Simulation summary

## polar orthorhombic (Pca21) Hf0.5Zr0.5O2 with Cd on 6.25% of the cation sites and compensating vacancies on 3.12% of the O sites, stress-free, one quasi-random Hf15Zr15Cd2O62 cell
r2SCAN+rVV10 results
remark: not checked against measurements
a-axis lattice constant: 5.250 Å
unit-cell dimension along the b axis: 5.039 Å
cell length c: 5.101 Å

## Pca21-phase ZrO2 with Mo on 6.25% and vacancies on 3.12% of the cation sites, the vacancies compensating the dopant charge, stress-free, one quasi-random Zr29Mo2O64 cell
r2SCAN results
remark: not checked against measurements
a-axis lattice constant: 5.305 Å
unit-cell dimension along the b axis: 5.052 Å
cell length c: 5.086 Å

## vacancy-compensated Sc-doped Pca2₁ ZrO2, Sc on 6.25% of cation sites and vacancies on 1.56% of O sites, (001) film at -3% biaxial strain, one quasi-random Zr30Sc2O63 cell
r2SCAN+rVV10 results
remark: not checked against measurements
a-axis lattice constant: 5.102 Å
unit-cell dimension along the b axis: 4.908 Å
cell length c: 5.200 Å

## Ce-alloyed polar Pca2₁ HfO2 with Ce on 6.25% of cation sites, (001) film at +2% biaxial strain, one quasi-random Hf30Ce2O64 cell
r2SCAN+rVV10 results
remark: not checked against measurements
a-axis lattice constant: 5.357 Å
unit-cell dimension along the b axis: 5.147 Å
cell length c: 5.013 Å

## wurtzite Al0.67Sc0.33N with Y on 16.7% of the cation sites, (0001) film at -1% biaxial strain, one quasi-random Al24Sc16Y8N48 cell
r2SCAN+rVV10 results
remark: not checked against measurements
a-axis lattice constant: 3.370 Å
cell length c: 5.083 Å

## wurtzite ZnO with Mg on 66.7% of the cation sites, (0001) film at -3% biaxial strain, one quasi-random Mg32Zn16O48 cell
PBEsol results
remark: not checked against measurements
a-axis lattice constant: 3.169 Å
cell length c: 5.288 Å

## rock-salt LaS (#225)
PBEsol results
remark: without dispersion, so weakly bound layers or chains may lie too far apart
cell parameter a: 5.807 Å
lab value: a = 5.84 Å (rock-salt)

## wurtzite Al0.83Sc0.17N with 8.33% Ga on the cation sublattice, stress-free, one quasi-random Al36Sc8Ga4N48 cell
r2SCAN+rVV10 results
a-axis lattice constant: 3.184 Å
cell length c: 5.023 Å

## layered hexagonal AlN doped with 8.33 cat% Sc, held flat, clamped to the wurtzite phase's (0001) plane at +1% biaxial strain, one quasi-random Al44Sc4N48 cell
r2SCAN results
remark: not checked against measurements
a-axis lattice constant: 3.177 Å
cell length c: 4.379 Å

## SrTiO3 in the perovskite structure with 1 vacant Sr site and 1 vacant O site for every 8 formula units, lowest arrangement found, stress-free, space group Amm2, pseudocubic axes a ≤ b ≤ c
LDA results
remark: not checked against measurements
a-axis lattice constant: 3.846 Å
length of lattice vector b: 3.846 Å
unit-cell dimension c: 3.850 Å
formula unit volume Vfu: 56.95 Å³
avg. ∠M–X–M (X = anion linking MX₆ octahedra): 169.7 °

## SrTiO3 in its perovskite form, (001) film at +1% biaxial strain, space group Ima2, pseudocubic axes a ≤ b
r2SCAN+rVV10 results
remark: not checked against measurements
a-axis lattice constant: 3.936 Å
length of lattice vector b: 3.936 Å
unit-cell dimension c: 3.868 Å
formula unit volume Vfu: 59.93 Å³
avg. ∠M–X–M (X = anion linking MX₆ octahedra): 171.4 °

## vacancy-compensated Y-doped Pca2₁ Hf0.5Zr0.5O2, Y on 6.25% of cation sites and vacancies on 1.56% of O sites, (001) film at -3% biaxial strain, one quasi-random Hf15Zr15Y2O63 cell
r2SCAN+rVV10 results
remark: not checked against measurements
a-axis lattice constant: 5.104 Å
unit-cell dimension along the b axis: 4.903 Å
cell length c: 5.199 Å

## layered hexagonal (held flat) Al0.75Sc0.25N with Ga on 8.33% of the cation sites, clamped to the wurtzite phase's (0001) plane at +3% biaxial strain, one quasi-random Al32Sc12Ga4N48 cell
LDA results
remark: not checked against measurements
a-axis lattice constant: 3.300 Å
cell length c: 4.318 Å

## wurtzite AlN with Mg on 8.33% of the cation sites and Si on 8.33% of the cation sites, (0001) film at +1% biaxial strain, one quasi-random Al40Mg4Si4N48 cell
LDA results
remark: not checked against measurements
a-axis lattice constant: 3.125 Å
cell length c: 4.921 Å

## zinc blende Al0.67Sc0.33N with Gd on 8.33% of the cation sites, stress-free, one quasi-random Al28Sc16Gd4N48 cell
r2SCAN+rVV10 results
remark: not checked against measurements
a-axis lattice constant: 4.607 Å

## wurtzite-type Al0.67Sc0.33N doped with titanium on 2.08% of the cation sites and carbon on 2.08% of the anion sites, stress-free, one quasi-random Al31Sc16TiCN47 cell
r2SCAN+rVV10 results
remark: not checked against measurements
a-axis lattice constant: 3.273 Å
cell length c: 4.981 Å

## wurtzite AlN with Nd on 33.3% of the cation sites, stress-free, one quasi-random Al32Nd16N48 cell
r2SCAN+rVV10 results
remark: not checked against measurements
a-axis lattice constant: 3.365 Å
cell length c: 5.334 Å

## wurtzite-type AlN with magnesium substituted on 8.33% and hafnium on 8.33% of the cation sites, (0001) film at +1% biaxial strain, one quasi-random Al40Mg4Hf4N48 cell
PBEsol results
remark: not checked against measurements
a-axis lattice constant: 3.212 Å
cell length c: 4.961 Å

## Sc5Pd4Si6 (#71), axes a < b < c
r2SCAN results
cell parameter a: 3.983 Å
length of lattice vector b: 9.464 Å
cell length c: 13.210 Å
lab value: a = 3.977, b = 9.46, c = 13.159 Å (293 K, diffraction, on the paper's own axes)

## CaNi2Si (#194)
PBEsol results
cell parameter a: 3.9483 Å
cell length c: 9.7305 Å
lab value: a = 4.004, c = 9.886 Å

## RP Ba4Sn3O10, stress-free, space group I4/mmm, the ideal Ruddlesden-Popper cell's axes a ≤ b
PBEsol results
a-axis lattice constant: 4.135 Å
length of lattice vector b: 4.135 Å
unit-cell dimension c: 29.635 Å
formula unit volume Vfu: 253.32 Å³

## TiO2 in the rutile structure with Al on 2 of the Ti sites and 1 O site left vacant in 24 formula units, lowest arrangement found, stress-free, space group Amm2, the ideal rutile cell's axes a ≤ b
r2SCAN+rVV10 results
remark: not checked against measurements
a-axis lattice constant: 4.572 Å
length of lattice vector b: 4.572 Å
unit-cell dimension c: 2.949 Å
formula unit volume Vfu: 30.82 Å³
maximum angular distortion of the unit cell from 90°: 0.7 °

## wurtzite Zn0.67Mg0.33O with In on 8.33% of the cation sites and compensating vacancies on 4.17% of the cation sites, stress-free, one quasi-random Zn26Mg16In4O48 cell
HSE06 results
remark: not checked against measurements
a-axis lattice constant: 3.329 Å
cell length c: 5.034 Å

## C-alloyed polar Pca2₁ Hf0.5Zr0.5O2 with C on 12.5% of cation sites, stress-free, one quasi-random Hf14Zr14C4O64 cell
HSE06 results
remark: not checked against measurements
a-axis lattice constant: 5.284 Å
unit-cell dimension along the b axis: 5.046 Å
cell length c: 5.093 Å

## wurtzite GaN with 50% Y on the cation sublattice, stress-free, one quasi-random Ga24Y24N48 cell
HSE06 results
remark: not checked against measurements
a-axis lattice constant: 3.570 Å
cell length c: 5.212 Å

## wurtzite Al0.75Sc0.25N with Y on 8.33% of the cation sites, stress-free, one quasi-random Al32Sc12Y4N48 cell
HSE06 results
remark: not checked against measurements
a-axis lattice constant: 3.285 Å
cell length c: 5.029 Å

## AlN in the NaCl (B1) structure containing 12.5% calcium and 12.5% titanium on the metal sites, stress-free, one quasi-random Al36Ca6Ti6N48 cell
PBEsol results
remark: not checked against measurements
a-axis lattice constant: 4.184 Å

## rock-salt Al0.67Sc0.33N with 12.5% Hf substitution and 4.17% compensating cation vacancies (both per cation site), stress-free, one quasi-random Al24Sc16Hf6N48 cell
LDA results
remark: not checked against measurements
a-axis lattice constant: 4.254 Å

## CdHfO3 in its perovskite form, stress-free, space group R3c, pseudocubic axes a ≤ b ≤ c
PBEsol results
a-axis lattice constant: 3.989 Å
length of lattice vector b: 3.989 Å
unit-cell dimension c: 3.989 Å
formula unit volume Vfu: 63.32 Å³

## zb-Al0.75Sc0.25N:Gd with Gd on 12.5% of cation sites, stress-free, one quasi-random Al30Sc12Gd6N48 cell
r2SCAN results
remark: not checked against measurements
a-axis lattice constant: 4.610 Å

## polar orthorhombic (Pca21) Hf0.5Zr0.5O2 with Sc on 6.25% of the cation sites, compensating vacancies on 1.56% of the O sites and uncompensated vacancies on 1.56% of the O sites, stress-free, one quasi-random Hf15Zr15Sc2O62 cell
r2SCAN+rVV10 results
remark: not checked against measurements
a-axis lattice constant: 5.244 Å
unit-cell dimension along the b axis: 5.039 Å
cell length c: 5.066 Å

## Zr-doped rutile TiO2 (1 Zr replacing Ti in 8 formula units), (110) film at 0% biaxial strain, space group C2/m, the ideal rutile cell's axes a ≤ b
LDA results
remark: not checked against measurements; for one orientation of the dopants
a-axis lattice constant: 4.589 Å
length of lattice vector b: 4.589 Å
unit-cell dimension c: 2.960 Å
formula unit volume Vfu: 31.17 Å³
maximum angular distortion of the unit cell from 90°: 0.5 °